Simulation summary

With r2SCAN, we obtain for 3C-Ag a bulk modulus B of 105 GPa. Experiment gives it a bulk modulus of 101 GPa (fcc, 298 K).

With PET-OMat-S (machine-learned potential), we obtain for Ge3Sn2Se2Te3 in No. 12 a bulk modulus B of 41 GPa.

Calculations on Zr2VS2Se4 in No. 156 with rVV10 yield a bulk modulus B of 37 GPa.

With r2SCAN, we obtain for NbW6Al in No. 166 a bulk modulus B of 269 GPa.

Calculations on Rb3K2LiAs2 in R-3m (on the lattice of Rb3K2LiSb2) with PBEsol yield a bulk modulus B of 7 GPa.

Calculations on V3Ru3Ga2 in No. 160 with PET-MAD-S 1.6 (machine-learned potential) yield a bulk modulus B of 209 GPa.

Calculations on Ti2MoPd in P4/mmm with r2SCAN yield a bulk modulus B of 173 GPa.

Calculations on ordered Ba0.5Sr0.5O in No. 123 with HSE06 yield a bulk modulus B of 82 GPa.

Calculations on C8H9N3O2S2 in P-1 with HSE06+D3(BJ) yield a bulk modulus B of 13 GPa.

Calculations on Ga2P2Se3Te3 in No. 10 with r2SCAN+D3(BJ) yield a bulk modulus B of 40 GPa.

Calculations on FrAg3S2 in No. 164 with r2SCAN yield a bulk modulus B of 13 GPa.

Calculations on L12 TiAl3 in Pm-3m with r2SCAN yield a bulk modulus B of 116 GPa. When TiAl3 (I4/mmm) is measured, the bulk modulus is 97 GPa (ultrasonic pulse echo).

Calculations on CsRbMg2SbP in No. 164 with PBEsol yield a bulk modulus B of 24 GPa.

With PBEsol, we obtain for Pd5Cu2Sb in I4/mmm a bulk modulus B of 183 GPa.

With GFN1-xTB (tight binding), we obtain for Ag3BrI2 in No. 44 a bulk modulus B of 40 GPa.

With PET-OMat-S (machine-learned potential), we obtain for KScTe4 in No. 125 a bulk modulus B of 28 GPa.